Calculated properties

With r²SCAN+rVV10, we obtain for NaYCl4 (space group #2) a cell volume per atom of 24.4 Å³ per atom.

Calculations on calcite-type BaCO3 with hybrid DFT (HSE06) yield a calculated bandgap of 6.08 eV.

Calculations on Li24(PO3)(PO4)7 (space group Cm) (gap: G0W0) with the Bethe-Salpeter equation (on r²SCAN's bands) yield a S1 exciton binding energy (BSE) of 1.784 eV, a first bright exciton's total oscillator strength of 0.36 per nm³, a polarization-maximized oscillator strength of the lowest bright excitonic transition of 1.1 per nm³ and an E(S1) − E(T1) of 1427.0 meV.

Calculations on NaSrLaBr6 (space group #163) with DFT (r2SCAN) yield a calculated bandgap of 4.30 eV.

Calculations on YPt5Al2 (space group #139) with DFT (r2SCAN) yield a total magnetic moment per atom of 0.00 μ_B/atom.

Calculations on KNbO3 (space group #160) with DFT (r2SCAN) yield a cell volume per atom of 27.8 Å³ per atom. Experimentally, KNbO3 (P4mm) has a volume of 12.98 Å³/atom (diffraction).

With r²SCAN+rVV10, we obtain for AcAs (space group #225) a ρ_calc of 7.59 g/cm^3, an energy above the convex hull of competing phases of -429 meV/atom and a cohesive energy (E_coh) of 5.23 eV atom⁻¹.

Calculations on RbNaTa2O6 (space group #38) with DFT (r2SCAN) yield a calculated smallest direct gap of 3.02 eV.

With DFT (r2SCAN), we obtain for La2Zn6Ge3 (space group #189) a ρ_calc of 6.99 g/cm^3, an energy above the convex hull of competing phases of -18 meV/atom, a cohesive energy (E_coh) of 3.09 eV atom⁻¹ and a N(EF) of 0.10 per eV per atom.

Calculations on CuScS2 (space group P3m1) with an optimally tuned hybrid with spin-orbit coupling yield a calculated bandgap of 2.25 eV. Measurements on it find a band gap of 2.05 eV (powder, diffuse reflection spectroscopy).

With DFT (r2SCAN), we obtain for LaNiSi3 (space group I4mm) a room-temperature resistivity of 15.1 micro-ohm cm.

Calculations on CaPd7H2 (space group #225) with DFT (r2SCAN) yield an E_f of -0.29 eV atom⁻¹.

With DFT (r2SCAN), we obtain for ScHO (space group #109) a low-frequency dielectric constant of 9.0.

With isotropic Eliashberg theory in PBEsol, we obtain for Li2ZnGa (space group #216) a superconducting critical temperature Tc from the isotropic Eliashberg equations of 0.1 K.

With rev-vdW-DF2, we obtain for LiZnN (space group P63mc) a ρ_calc of 4.22 g/cm^3 and an energy above the convex hull of competing phases of 96 meV/atom. Experiment gives LiZnN (antifluorite type, F-43m) a density of 4.61 g/cm³.

Calculations on BeGa2S4 (space group I-4) with DFT (r2SCAN) yield a ρ_calc of 3.42 g/cm^3, an energy above the convex hull of competing phases of 6 meV/atom and a cohesive energy (E_coh) of 3.98 eV atom⁻¹.

With r²SCAN+rVV10, we obtain for cotunnite-type SrCl2 (space group Pnma) a ρ_calc of 3.47 g/cm^3, an energy above the convex hull of competing phases of -278 meV/atom and a cohesive energy (E_coh) of 4.45 eV atom⁻¹. In experiments on SrCl2 (Fm-3m), the density is 3.05 g/cm³ (given as specific gravity) and the cohesive energy is 295.2 kcal/mol.

Calculations on Pb4SeBr6 (space group #8) with r²SCAN+rVV10 yield an energy above the convex hull of competing phases of 23 meV/atom.

Calculations on Li3Be2I7 (space group C2) with DFT (r2SCAN) yield a ρ_calc of 3.83 g/cm^3, an energy above the convex hull of competing phases of 32 meV/atom and a cohesive energy (E_coh) of 2.76 eV atom⁻¹.

Calculations on Pb4Er4HgTe11 (space group #12) with DFT-PBEsol yield a cell volume per atom of 32.0 Å³ per atom.

Calculations on YZnGe (space group P63/mmc) with DFT (r2SCAN) yield a cell volume per atom of 20.1 Å³ per atom.

With r²SCAN+rVV10, we obtain for HgNbO3 (space group #147) a ρ_calc of 6.28 g/cm^3, an energy above the convex hull of competing phases of 87 meV/atom and a cohesive energy (E_coh) of 5.32 eV atom⁻¹.

Calculations on TmNi4In (space group #216) with DFT (r2SCAN) yield a cell volume per atom of 13.9 Å³ per atom. Experimentally, it has a volume of 14.25 Å³/atom (diffraction).

With hybrid DFT (HSE06), we obtain for NaCa3Ag2Sb3 (space group Amm2) a calculated smallest direct gap of 0.83 eV, a ρ_calc of 5.11 g/cm^3 and an energy above the convex hull of competing phases of -1 meV/atom.